Calculations on tetragonal Y<sub>6</sub>Ir<sub>4</sub>AgAu (#139) with MACE-MPA-0 (machine-learned potential) (remark: without LO-TO splitting) yield a highest-frequency Γ mode without LO–TO splitting of 179 cm⁻¹.

Calculations on orthorhombic PbHg<sub>3</sub>STe<sub>3</sub> (#25) with PBEsol (remark: without LO-TO splitting) yield a highest-frequency Γ mode without LO–TO splitting of 214 cm⁻¹.

With SevenNet-l3i5+D3(BJ) (machine-learned potential), we obtain for NaBiSn2O6 (P4/mmm) (remark: without LO-TO splitting) a highest-frequency Γ mode without LO–TO splitting of 765 cm⁻¹.

Calculations on hexagonal Na<sub>2</sub>PbSnO<sub>4</sub> (#187) with MACE-MPA-0 (machine-learned potential) (remark: without LO-TO splitting) yield a highest-frequency Γ mode without LO–TO splitting of 565 cm⁻¹.

With HSE06, we obtain for tetragonal Cu<sub>6</sub>MgGe (#123) (remark: doubtful: it relaxed to a cell whose proportions differ from the given one's by over 8%; without LO-TO splitting) a highest-frequency Γ mode without LO–TO splitting of 285 cm⁻¹.

With PET-OMat-S (machine-learned potential), we obtain for trigonal CoIr<sub>2</sub>In<sub>3</sub> (#164) (remark: without LO-TO splitting) a highest-frequency Γ mode without LO–TO splitting of 178 cm⁻¹.

With MACE-MPA-0 (machine-learned potential), we obtain for MnFeNi4 (Pmmm) (remark: without LO-TO splitting) a highest-frequency Γ mode without LO–TO splitting of 235 cm⁻¹.

With rVV10, we obtain for β-InSe (P63/mmc) (+2% uniaxial strain along [0001], other dimensions held) (remark: without LO-TO splitting) a highest-frequency Γ mode without LO–TO splitting of 210 cm⁻¹. As measured, unstrained InSe (P63/mmc) has a highest zone-centre phonon of 227 cm⁻¹ (micro-Raman at room temperature).